Simulation summary

Within HSE06+D3, Nb2S9 in C2/c is found to have a theoretical smallest direct gap of 2.193 eV.

Within TPSSh, ZrPtS4 in P2/m (+1% uniaxial strain parallel to [001]) is found to have a theoretical smallest direct gap of 1.641 eV.

Within PET-OMat-S (machine-learned potential), Co3AgPt2Sb6 in R-3 is found to have a lowest optical phonon at the zone centre (negative if imaginary) of 70.11 cm⁻¹.

Experimentally, FeSi (phase not stated) has a saturation moment per atom of 0.1 μB (5 K, disordered alloy, per Fe atom, magnetisation measurements). Within DFT-PBEsol, iron monosilicide (FeSi) in P6/mmm is found to have a net magnetic moment of 0.54 μB/atom.

Within DFT (LDA), La2GaTe in Cmcm is found to have a theoretical band gap of 0.00 eV.

ZrTa2WC4 in C2/m was studied in DFT-r2SCAN, where its formation energy equals -0.61 eV/atom.

Within DFT-PBEsol, In3Bi3Te5Se in Cm is found to have a bulk modulus of 32 GPa.

Hf4TaN4 in I4/m was studied in PET-MAD-S 1.6 (machine-learned potential), where its shear modulus (Hill average) equals 134.3 GPa, its Young's modulus (Hill average) equals 336.6 GPa, its elastic constant C11 equals 425.9 GPa, its elastic constant C12 equals 149.4 GPa, its elastic constant C13 equals 95.77 GPa and its elastic constant C33 equals 513.7 GPa.

Within DFT-r2SCAN, AlGa3O6 in R3 (+1% biaxial strain in the (0001) plane) is found to have a hole mass (harmonic mean over directions) of 1.552 m_e, an energy relative to the unstrained cell of 2.903 meV/atom and a mean in-plane stress, positive in tension of 5.119 GPa.

Within DFT-PBEsol, Ir8Ni in I4/mmm (+0.75% uniaxial strain parallel to [100]) is found to have a density of states within about 0.2 eV of the Fermi level of 1.069 states/eV per atom, an energy relative to the unstrained cell of 1.312 meV/atom and a uniaxial stress, positive in tension of 3.947 GPa.

Li4UO5 in I4/m (+1.5% biaxial strain parallel to (001)) was studied in MACE-MPA-0 (machine-learned potential), where its energy relative to the unstrained cell equals 1.986 meV/atom and its mean in-plane stress, positive in tension equals 1.934 GPa.

Within DFT-HSE06, ordered Na0.8K0.2I in R-3m is found to have a density of 3.507 g/cm³, a mean distance to the nearest neighbour of 3.286 Å, a lattice constant a of 4.668 Å, a lattice constant c of 57.62 Å and a mean distance from the K site to its 6 nearest neighbours of 3.500 Å.

Within DFT-HSE06, MgZrCu in P4/nmm is found to have a formation energy of -0.12 eV/atom.

In the lab, NbSe2 (P-6m2) shows a volume of 22.24 Å³/atom (diffraction). 1T-niobium(IV) selenide was studied in r2SCAN+D3(BJ), where its volume equals 21.8 Å³/atom.

Within DFT (LDA), ordered PbSe0.5Te0.5 in Pmn2_1 (remark: doubtful: it includes the strain energy of another functional's geometry) is found to have a formation energy of -0.40 eV/atom.

GePBr in P6_3mc was studied in CHGNet 0.3.0+D3(BJ) (machine-learned potential) (remark: doubtful: it relaxed to a cell whose proportions differ from the given one's by over 8%; without LO-TO splitting), where its highest zone-center phonon frequency equals 275 cm-1.